| Formula | Space group | Case | Method | Remark | Result | experimental value |
|---|---|---|---|---|---|---|
| Hf3P | Cmcm | (010) surface, 10.2 Å film | PBEsol | - | WF 4.11 eV | - |
| tetragonal UPTe | I4/mmm, no. 139 | Te(P)⁰, 30-atom cell | HSE06 | - | electronic DOS in a window of about ±0.4 eV centered on the Fermi energy 0.222 states/eV per atom; DOS spin polarization near EF 3.02 %; net magnetic moment of the simulation cell (spin only) 20.09 μ_B; highest spin magnetic moment among all atomic sites 1.873 μ_B | - |
| (110) monoclinic MnSc2Mg2S6 surface | C2/m, no. 12 | 5.2 Å film | r2SCAN | - | highest spin magnetic moment among all atomic sites 4.459 μ_B | - |
| Y2Sb | Pnma | - | PBEsol | - | V/N 27.5 Å^3/atom | - |
| Mg3ZrTa2Zn3Sn3 | P-1 | - | PBEsol | - | speed of sound (longitudinal, polycrystalline) 4.506 km s⁻¹; aggregate shear-wave velocity VS 2.525 km s⁻¹; elastic-constant Debye temperature TD 317.8 K | - |
| (001) tetragonal AuZr8 surface | I4/mmm, no. 139 | 4.2 Å film | r²SCAN+SOC | - | WF 3.67 eV | - |
| tetragonal Al5Sc4Mg | P4/mmm, no. 123 | - | SOGGA | - | calculated bandgap energy 0.00 eV | - |
| MnNb2S4Se2 | P3m1 | Zr substituting for Nb (site 2 of 2), 1 in 8 | r²SCAN+rVV10 | not the ground state | electronic DOS in a window of about ±0.4 eV centered on the Fermi energy 0.366 states/eV per atom; DOS spin polarization near EF 8.41 %; net magnetic moment of the simulation cell (spin only) 17.65 μ_B; highest spin magnetic moment among all atomic sites 3.412 μ_B | - |
| Ca2Cu3ZnGa4 | P-4m2 | neutral Ga-on-Cu antisite (5-fold site), 30-atom cell | HSE06 | - | electronic DOS in a window of about ±0.4 eV centered on the Fermi energy 0.328 states/eV per atom | - |
| ilmenite-type magnesium metagermanate | R-3, no. 148 | Hf(Mg), 1 in 8 | r²SCANh | - | calculated largest energy gap near the Fermi level 3.098 eV; calculated HOMO-LUMO gap 2.418 eV | undoped MgGeO3 (Pbca): optical gap = 5.68 eV (polycrystal, 295 K, diffuse reflectance) |
| Ga3B2NP4 | R3m | (11-20) surface, 6.9 Å film | WC | - | calculated direct gap Eg,dir 1.130 eV | - |
| (001) tetragonal Bi2NiO6 surface | P42/mnm, no. 136 | 9.8 Å film | LDA | - | electronic DOS in a window of about ±0.2 eV centered on the Fermi energy 0.523 states/eV per atom; DOS spin polarization near EF -35.96 %; highest spin magnetic moment among all atomic sites 0.163 μ_B | - |
| RuAl2 | I4/mmm | Mg substituting for Al, 1 in 18 | LDA | - | calculated HOMO-LUMO gap 0.000 eV | - |
| CaZrO3 | Cmcm | (010) surface, 15.5 Å film | r2SCAN | - | electron affinity (EA) 0.99 eV | - |
| Co2P2O7 | P21/c | - | HSE06 | not the ground state | calculated largest energy gap near the Fermi level 4.790 eV; calculated HOMO-LUMO gap 4.790 eV; highest spin magnetic moment among all atomic sites 2.703 μ_B | - |
| hexagonal Al3TiZr2 | P63/mmc, no. 194 | - | r2SCAN | - | enthalpy of formation -0.48 eV/atom | - |
| (10-10) rhombohedral PtCoF6 surface | R-3, no. 148 | 7.2 Å film | PBEsol | - | surface energy 0.68 J m⁻² | - |
| (100) monoclinic Ni4PdFe surface | C2/m, no. 12 | 11.3 Å film | r2SCAN | - | electronic DOS in a window of about ±0.2 eV centered on the Fermi energy 0.747 states/eV per atom; DOS spin polarization near EF -63.71 %; highest spin magnetic moment among all atomic sites 3.225 μ_B | - |
| tetragonal Sn2Pt9Hf | P4/mmm, no. 123 | Cu(Pt) (site 3 of 4), 1 in 36 | PBEsol | - | ΔE_sub 0.33 eV | - |
| (001) scheelite rubidium perrhenate surface | - | 13.0 Å film | r2SCAN | - | surface energy 0.18 J m⁻² | - |
| hexagonal Sc4As3Te | P63/mmc, no. 194 | - | optPBE-vdW | doubtful: it includes the strain energy of another functional's geometry | enthalpy of formation -1.40 eV/atom | - |
| orthorhombic ordered ZrW0.5Mo0.5S4 | Pmm2, no. 25 | V(S)⁰ (next to 1 W and 2 Zr), 24-atom cell, from the pure elements | r²SCAN+SOC | doubtful: it includes the strain energy of another functional's geometry | formation energy 2.34 eV | - |
| orthorhombic Ta2MgN4 | Cmcm, no. 63 | H(i)⁰, 42-atom cell, from the pure elements | PBEsol | - | formation energy -0.22 eV | - |
| Ba2MoW5Se6 | Pm | - | PET-MAD-S 1.6 (machine-learned potential) | - | enthalpy of formation -0.79 eV/atom | - |